DFT results

TiMo2NbO8 (space group Pmmm); PET-OMat-S (machine-learned potential) (remark: doubtful: it relaxed to a cell whose proportions differ from the given one's by over 8%); volume 11.9 A^3/atom
Zn₃Cd₂SeTe₄ (space group No. 160), at 2 GPa; r2SCAN; volume 28.8 A^3/atom
Ag₃ScC (space group No. 221); SCAN; volume 16.1 A^3/atom
GeSb₂Se₂Te₂ (space group No. 44); PET-MAD-S 1.6 (machine-learned potential); volume 30.2 A^3/atom
Co₂Al₂WTi (space group No. 44); PET-OMat-S (machine-learned potential); volume 13.3 A^3/atom
Re₂YSiC (space group No. 63), -1% equibiaxial strain in (001); SevenNet-0 (machine-learned potential); volume 15.6 A^3/atom
Co₃PtGe₂Si₂ (space group No. 6), at 12 GPa; r2SCAN; volume 12.3 A^3/atom
Sr2NbTiO6 (space group P4/mmm), at 2 GPa; PBEsol; volume 12.3 A^3/atom
cubic BaFeO3 (space group Pm-3m); r2SCAN; volume 12.2 A^3/atom [experiment: BaFeO3 (R3m): volume 13.08 Å³/atom (293 K, diffraction)]
pyrite-type platinum diphosphide (space group No. 205); PBE; volume 15.9 A^3/atom [experiment: volume 15.40 Å³/atom (diffraction)]
Hg₂P₃ (space group No. 12); SevenNet-0 (machine-learned potential) (remark: doubtful: it relaxed to a cell whose proportions differ from the given one's by over 8%); volume 25.7 A^3/atom
CdSnO2 (space group I4mm); PBEsol; volume 18.0 A^3/atom
caesium (Cs) (space group No. 229); PBE; volume 116.5 A^3/atom [experiment: volume 110.45 Å³/atom (5 K, diffraction)]
MgZn2O3 (space group P3m1), +2.4% biaxial strain in the (0001) plane; PBEsol; volume 12.1 A^3/atom
tetragonal sodium tetrahydridoborate (space group No. 137), initialized in the P4̄21c phase; PBEsol; volume 8.8 A^3/atom
NiCo₂Ti (space group No. 123), -1.6% equibiaxial strain in (100); EAM (force field); volume 12.4 A^3/atom
In3GaP2As2 (space group R3m); PBE; volume 26.5 A^3/atom
HgPbS₂ (space group No. 160); PBE+D3(BJ); volume 23.3 A^3/atom
AlInPAs (space group No. 156); LDA; volume 23.6 A^3/atom
AlB₅P₆ (space group No. 189), at 6 GPa; GFN1-xTB (tight binding); volume 14.8 A^3/atom
Ta₅W₃ (space group No. 10); PBE; volume 17.4 A^3/atom
ZnPtHf₄ (space group No. 12); SevenNet-0 (machine-learned potential); volume 19.7 A^3/atom
wurtzite cadmium(II) telluride (space group No. 186); bond-order (force field); volume 34.1 A^3/atom [experiment: CdTe (F-43m): volume 34.01 Å³/atom (diffraction)]
TiTaN (space group No. 157); r2SCAN; volume 12.7 A^3/atom
GaInAsP (space group No. 8), -3% equibiaxial strain in (010); PBEsol; volume 23.1 A^3/atom
Zn₃MgO₄ (space group No. 160); rigid-ion Morse (force field); volume 11.8 A^3/atom
gadolinium(III) nitride (GdN) (space group No. 225), +1% equibiaxial strain in (110); PET-OMat-S (machine-learned potential); volume 15.7 A^3/atom [experiment: unstrained GdN (Fm-3m): volume 15.62 Å³/atom (diffraction)]
ZrGe₂SiO₈ (space group No. 5); rigid-ion Morse (force field); volume 19.4 A^3/atom
Sn₄S₇Se (space group No. 160); PET-OMAD-S+D3(BJ) (machine-learned potential); volume 22.1 A^3/atom
Ti₃SrBa₂O₉ (space group No. 99); PBEsol; volume 12.4 A^3/atom
ZnGeN2 (space group P3m1); PET-MAD-S 1.6+D3(BJ) (machine-learned potential); volume 11.4 A^3/atom [experiment: ZnGeN2 (Pna21): volume 11.40 Å³/atom (diffraction)]
Si2CGe (space group R3m), +0.5% biaxial strain in the (0001) plane; PET-OMat-S (machine-learned potential); volume 15.4 A^3/atom